First-principles data

Within B3LYP, monoclinic CsInTe₂ (No. 15) (at the r2SCAN+rVV10 geometry) is found to have a calculated lowest direct bandgap of 2.62 eV.
Within HSE06 with spin-orbit coupling, rhombohedral InF₃ (indium(III) fluoride) (No. 167) (based on the r2SCAN crystal structure) is found to have a calculated lowest direct bandgap of 6.47 eV. Experiment gives it a band gap of 8.2 eV.
Within DFT-PBE, chalcopyrite copper aluminium diselenide (No. 122) is found to have a calculated lowest direct bandgap of 0.84 eV. In the lab, CuAlSe2 (I-42d) shows a band gap of 2.7 eV (chalcopyrite, direct).
Within DFT-r2SCAN, calcite-type ferrous carbonate is found to have a calculated lowest direct bandgap of 1.09 eV.
Within B3LYP, orthorhombic Ba₃Dy₂P₄S₁₆ (No. 60) (based on the r2SCAN crystal structure) (remark: 4f levels left out) is found to have a calculated lowest direct bandgap of 3.81 eV.
cubic BaSrTi₂O₆ (BST 50/50) (No. 225) (based on the r2SCAN crystal structure) was studied in an optimally tuned hybrid with spin-orbit coupling, where its calculated lowest direct bandgap equals 3.45 eV. Measurements on BaSrTi2O6 (alloy, Pm-3m) find a smallest direct gap of 3.96 eV (film, optical transmittance).
chalcopyrite ZnSnAs2 (I-42d) (on the r2SCAN+rVV10 structure) was studied in HISS, where its calculated lowest direct bandgap equals 1.09 eV. In the lab, ZnSnAs2 (I-42d) shows a band gap of 0.73 eV (chalcopyrite, 300 K).
gahnite (zinc aluminate) was studied in optB86b-vdW, where its calculated lowest direct bandgap equals 4.03 eV.
trigonal Ba₃Bi₂O₉Te (No. 165) was studied in rVV10, where its calculated lowest direct bandgap equals 2.05 eV.
green phase BaCuO₅Sm₂ was studied in r2SCAN0 (remark: 4f levels left out), where its calculated lowest direct bandgap equals 5.20 eV.
Within r2SCANh, cubic Sr(NO₃)₂ (strontium dinitrate) (No. 205) is found to have a calculated lowest direct bandgap of 5.51 eV.
Within LC-ωPBE, monoclinic Bi₇F₁₁O₅ (No. 5) (based on the r2SCAN crystal structure) is found to have a calculated lowest direct bandgap of 10.39 eV. In experiments on it, the band gap is 4.05 eV (UV-vis diffuse reflectance).
orthorhombic Se₄Sn₂Sr (No. 43) was studied in r2SCANh (remark: it relaxed far from the starting structure), where its calculated lowest direct bandgap equals 2.15 eV.
Within rev-vdW-DF2, defect chalcopyrite mercury gallium sulfide is found to have a calculated lowest direct bandgap of 1.51 eV. Experimentally, it has a smallest direct gap of 2.84 eV.
KSb (P21/c) was studied in HSE06+D3, where its calculated lowest direct bandgap equals 1.36 eV. In experiments on it, the band gap is 0.9 eV.
Within HISS, rhombohedral Tl₃AsSe₃ (thallium arsenic selenide) (No. 160) (at the r2SCAN+rVV10 geometry) is found to have a calculated lowest direct bandgap of 1.14 eV. In experiments on it, the band gap is 1.3 eV.